DFT results

## trigonal selenium in P3221, No. 154, +3% [11-20] uniaxial strain
PET-MAD-S 1.6+D3(BJ) (machine-learned potential) results
remark: doubtful: it relaxed to a cell whose proportions differ from the given one's by over 8%
mean atomic volume: 27.8 A^3/atom
lab value: unstrained Se (P3121): volume = 27.26 Å³/atom (diffraction)

## WMoSe4, freestanding sheet, +2.25% in-plane uniaxial strain perpendicular to the shortest lattice vector
HSEsol results
ionization potential (IP): 5.75 eV

## ZnTiWO6 in Cm
RPBE results
ΔHf: -2.27 eV atom⁻¹

## CoRhIr2Cu2 in Pmm2, No. 25
PET-OMat-S (machine-learned potential) results
remark: without LO-TO splitting
top zone-centre optical mode: 235 1/cm